First-principles data

compound, symmetry, system, theory, remark, refractive index, refractive index anisotropy (Δn), experimental value
columbite CaNb2O6, -, based on the r2SCAN crystal structure, "r2SCAN with independent particles and HSE06's gap, at long wavelengths", -, 2.10, 0.0687, "refractive index 2.19 (along c, immersion in S-Se melts)"
rock-salt RbBr, "Fm-3m, cubic", r2SCAN+rVV10 optimized structure, "r2SCAN+rVV10 with independent particles and HSE06's gap, at long wavelengths", -, 1.60, 0.000, "refractive index 1.553 (single crystal, at 589 nm, 298 K)"
Ni3(BO3)2, Pnnm, -, RPBE, "of the electrons alone, at long wavelengths", 2.45, 0.119, -
rock-salt LiCl, Fm-3m, -, r2SCANh, "of the electrons alone, at long wavelengths", 1.67, 0.000, "refractive index 1.662 (at 589 nm, 298 K)"
AlN, -, -, PBE0, "of the electrons alone, at long wavelengths", 2.03, 0.0434, "refractive index 2.2 (wurtzite, 300 K)"
ZnO, -, -, B3LYP, "of the electrons alone, at long wavelengths", 1.94, 0.0151, "refractive index 2.01 (average index), size of the birefringence 0.016 (zincite, at 589 nm, natural crystal, 99.63% ZnO)"
perovskite KMgF3, "Pm-3m, cubic", r2SCAN+rVV10 optimized structure, DFT (r2SCAN), "of the electrons alone, at long wavelengths", 1.43, 0.000, refractive index 1.404 (at 632.8 nm)
calcite CaCO3, "R-3c, rhombohedral", -, HSE06+D3, "of the electrons alone, at long wavelengths", 1.60, 0.163, "refractive index 1.58 (powder, average over orientations), size of the birefringence 0.172 (chalk pigment)"
MgNb2O6, Pbcn, -, PBE0, "of the electrons alone, at long wavelengths", 2.06, 0.166, -
LiIO3, "P6_3, hexagonal", based on the r2SCAN crystal structure, hybrid DFT (HSE06), "on the structure from r²SCAN, of the electrons alone, at long wavelengths", 1.81, 0.134, "refractive index 1.883 (hexagonal, at 633 nm), size of the birefringence 0.15 (α, single crystal, approximate, no - ne)"
Ba3NiTa2O9, "P-3m1, trigonal", -, DFT (PBEsol), "of the electrons alone, at long wavelengths", 2.36, 0.00340, -
normal spinel MgAl2O4, -, geometry optimized at the r²SCAN-D4 level, DFT (r2SCAN), "of the electrons alone, at long wavelengths", 1.70, 0.000, "refractive index 1.719 (spinel, ceramic, at 546 nm)"
spinel CoCr2O4, Fd-3m, on the r2SCAN+D4 structure, hybrid DFT (HSE06), "on the structure from r²SCAN+D4, of the electrons alone, at long wavelengths", 2.18, 0.000, -
tetragonal spinel LiZnNbO4, -, -, hybrid DFT (HSE06), "of the electrons alone, at long wavelengths", 1.98, 0.0346, -
Ba2TbNbO6, "I4/m, tetragonal", -, DFT (r2SCAN), "of the electrons alone, at long wavelengths", 2.11, 0.0136, -
CoBr2, "P-3m1, trigonal", -, PBEsol+U, "of the electrons alone, at long wavelengths, on the crystal relaxed again in that", 2.10, 0.337, -
cubic AlP, -, based on the r2SCAN crystal structure, hybrid DFT (HSE06), "on the structure from r²SCAN, of the electrons alone, at long wavelengths", 2.69, 0.000, "refractive index 3 (zincblende, 300 K)"
Be3Al2Si6O18 beryl, -, r2SCAN+rVV10 optimized structure, DFT (r2SCAN), "of the electrons alone, at long wavelengths", 1.56, 0.00156, "refractive index 1.58 (beryl, single crystal, at 589 nm), size of the birefringence 0.006 (beryl, at 589 nm, uniaxial negative)"
zincochromite (ZnCr2O4), -, geometry optimized at the r²SCAN-D4 level, hybrid DFT (HSE06), "on the structure from r²SCAN+D4, of the electrons alone, at long wavelengths", 2.09, 0.000, -
α-SnSe, Pnma, -, DFT (PBE), "of the electrons alone, at long wavelengths", 4.17, 0.373, refractive index 3.595 (extrapolated to infinite wavelength)
TlCl, "Pm-3m, cubic", -, RPBE, "of the electrons alone, at long wavelengths", 2.10, 0.000, "refractive index 2.198 (cubic, at 750 nm)"
Sr(NO3)2, "Pa-3, cubic", -, DFT (PBEsol), "of the electrons alone, at long wavelengths", 1.62, 0.000, "refractive index 1.567 (cubic, at 589 nm)"
chalcopyrite CuGaS2, "I-42d, tetragonal", geometry optimized at the r²SCAN-D4 level, DFT (r2SCAN), "of the electrons alone, at long wavelengths", 2.72, 0.00924, "refractive index 2.67 (chalcopyrite), size of the birefringence 0.0057 (ne < no)"
B2 CsI, -, -, HSE06+D3, "of the electrons alone, at long wavelengths", 1.81, 0.000, refractive index 1.788 (Tl-activated)
La2Ti2O7, P21, -, DFT (PBE), "of the electrons alone, at long wavelengths", 2.35, 0.136, -
zinc-blende CuCl, "F-43m, cubic", -, BLYP, "of the electrons alone, at long wavelengths", 2.25, 0.000, refractive index 1.93 (visible light)
wolframite-type MnMoO4, "P2/c, monoclinic", -, DFT (PBEsol), "of the electrons alone, at long wavelengths", 4.50, 1.19, "MnMoO4 (C2/m): refractive index 2.11 (mean index, strongly birefringent)"
cubic GeTe, Fm-3m, -, hybrid DFT (HSE06), "of the electrons alone, at long wavelengths", 8.08, 0.000, GeTe (R3m): refractive index 6
rock-salt KI, -, r2SCAN+rVV10 optimized structure, "r2SCAN+rVV10 with independent particles and G0W0's gap, at 589 nm", -, 1.66, 0.000, "refractive index 1.667 (cubic, at 589 nm)"
sillenite-type Bi12GeO20, -, based on the r2SCAN crystal structure, "r2SCAN with independent particles and G0W0's gap, at long wavelengths", -, 2.30, 0.000, "refractive index 2.54 (single crystal, at 660 nm)"
hambergite (Be2(BO3)(OH)), -, -, hybrid DFT (HSE06), "of the electrons alone, at long wavelengths", 1.57, 0.0729, "refractive index 1.59 (hambergite, at 589 nm, mean refractive index), size of the birefringence 0.072 (hambergite, single crystal, at 589 nm)"
zinc-blende ZnS, F-43m, -, HSEsol, "of the electrons alone, at long wavelengths", 2.29, 0.000, "refractive index 2.4 (zincblende, 300 K); ZnS (wurtzite, P63mc): size of the birefringence 0.004 (single crystal, at 1400 nm)"